Calculated properties

* Ge3P4 (P-43m, cubic): r2SCAN+rVV10 G 50 GPa, modulus of elasticity in tension 119 GPa
* osmium (Os) (Fm-3m, cubic): r²SCAN mean atomic volume 14.1 Å3/atom [expt.: Os (P63/mmc): volume 13.99 Å³/atom (diffraction)]
* Nb5InC2 (Immm), (011) surface: r²SCAN vacuum work function 3.81 eV
* BiCd2O6As (Cmc21, orthorhombic): DD-r2SCANH with spin-orbit coupling DD-r2SCANH minimum direct gap minus fundamental gap 0.00 eV
* SnK4Se4 (Pnma, orthorhombic): r2SCAN+rVV10 K0 17 GPa
* NiBi2O6 (P42/mnm, tetragonal): r2SCAN (on a learned potential's structures, which DFT didn't relax again where its forces were small, with any size correction from that potential's own relaxations) (remark: here with no correction for the supercell's size) O vacancy migration barrier along the lowest-energy path 1.27 eV
* BiPt2La4 (I-42d, tetragonal): r²SCAN formation energy -1.05 eV atom⁻¹
* ZrLa2O5 (Pnma, orthorhombic), (216) facet: r2SCAN+rVV10 surface energy 1.14 J/m2
* PrO4N (Aem2, orthorhombic): HSE (remark: 4f levels left out) computed min. direct gap 4.86 eV
* Ru2Sr4O9 (P321, trigonal): r²SCAN density 5.30 g/cc, decomposition energy (negative if stable) -50 meV/atom, cohesive energy per atom 5.34 eV atom⁻¹
* Sc8As3Se5 (I4/mmm, tetragonal): r²SCAN formation energy -1.77 eV atom⁻¹
* Ba3SrCr4P8O32 (C2/m, monoclinic): r2SCAN+U density 3.89 g/cc, decomposition energy (negative if stable) 14 meV/atom
* Fe2LaGe2 (I4/mmm, tetragonal): r²SCAN K0 98 GPa
* PrZnGe (P63/mmc): r²SCAN density 6.94 g/cc, decomposition energy (negative if stable) -86 meV/atom, electronic density of states at the Fermi level N(EF) 0.35 per eV per atom
* In2Zr4N (I41/amd, tetragonal): r²SCAN formation energy -0.83 eV atom⁻¹
* Al3Th (P63/mmc, hexagonal), (0001) facet: GGA-PBEsol vacuum work function 3.86 eV